* Ta1 W1(010) slab (space group Cmmm), 11.6 Å film: r2SCAN density of states within about 0.2 eV of the Fermi energy 0.755 states/eV per atom
* rutile TiO2 (space group P42/mnm), (101) surface, 5.0 Å film: AM05 E_vac − E_VBM 6.78 eV; vs measured: TiO2 (P42/mnm): ionisation energy 7.36 eV (single crystal, (001) face, photoelectron spectroscopy)
* Nb4 S3 Se2 Te3 (space group Pm): PBE+D3(BJ) E_form -0.82 eV per atom
* hcp iridium(101̄0) slab, 14.3 Å film: r2SCAN+rVV10 E_vac − E_F 5.57 eV; vs measured: Ir (A1 (fcc), Fm-3m): work function 5.03 eV (thermionic emission)